First-principles data

With r²SCAN+rVV10, we obtain for Na2Cu2Si4O11·2H2O [P-1] a V/N of 10.7 Å3/atom. In experiments on it, the volume is 10.85 Å³/atom (293 K, diffraction).
With r²SCAN, we obtain for ScWTc2 [Fm-3m] a V/N of 15.6 Å3/atom.
With r²SCAN+rVV10, we obtain for Ca2Sb [I4/mmm] a V/N of 31.2 Å3/atom. Experiment gives Ca2Sb (I4mm) a volume of 30.04 Å³/atom (diffraction).
With r²SCAN, we obtain for Ca3Pd6Bi5 [Immm] a V/N of 22.8 Å3/atom.